SiO2 (I41/amd) (+0.5% uniaxial strain along [100]) was studied in non-SCC DFTB (tight binding), where its V/N equals 19.0 Å3/atom. When unstrained SiO2 (P3221) is measured, the volume is 12.57 Å³/atom (diffraction). trigonal CaMgCu₂Al₂ (P-3m1) was studied in SevenNet-0 (machine-learned potential) (remark: without LO-TO splitting), where its ω_max(Γ) equals 309 cm⁻¹.